Computed values

cubic Na₃OI in Pm-3m was studied in PET-MAD-S 1.6 (machine-learned potential), where its volume per atom equals 20.3 Å3/atom. Within rev-vdW-DF2, orthorhombic BaPdZn₂Ge in Imm2 (P = 2 GPa) is found to have a volume per atom of 21.3 Å3/atom. Pd2AgAs in Fm-3m was studied in GAM, where its volume per atom equals 16.7 Å3/atom. Within PET-OMAD-S (machine-learned potential), GeSi7C8 in F-43m is found to have a volume per atom of 10.5 Å3/atom. Within DFT (r2SCAN), cubic ZrAgNi₄ in F-43m is found to have a volume per atom of 13.0 Å3/atom. Experiment gives unstrained SbNbO4 (Pna21) a volume of 13.47 Å³/atom (diffraction). Within DFT (PBEsol), orthorhombic SbNbO₄ in Cmc2₁ (-0.8% biaxial strain parallel to (001)) is found to have a volume per atom of 13.7 Å3/atom. trigonal CaAl₂C₂ in P-3m1 (-3.6% biaxial strain parallel to (0001)) was studied in DFT (PBEsol), where its volume per atom equals 12.1 Å3/atom. Within DFT (r2SCAN), CsKTa2O6 in Fm-3m is found to have a volume per atom of 13.4 Å3/atom. Within r2SCAN+D3(BJ), monoclinic AgAuS in P2₁/m is found to have a volume per atom of 21.9 Å3/atom. Within HISS, Hf2ZrVN4 in P4mm (remark: not the ground state; doubtful) is found to have a volume per atom of 11.3 Å3/atom. In experiments on unstrained SrBi2O6 (P-31m), the volume is 15.77 Å³/atom (diffraction). Within DFT (r2SCAN), trigonal SrBi₂O₆ in P-31m (+3% biaxial strain parallel to (10-10)) is found to have a volume per atom of 16.6 Å3/atom. Within DFT-LDA, orthorhombic CsCuSe in Cmcm is found to have a volume per atom of 33.6 Å3/atom.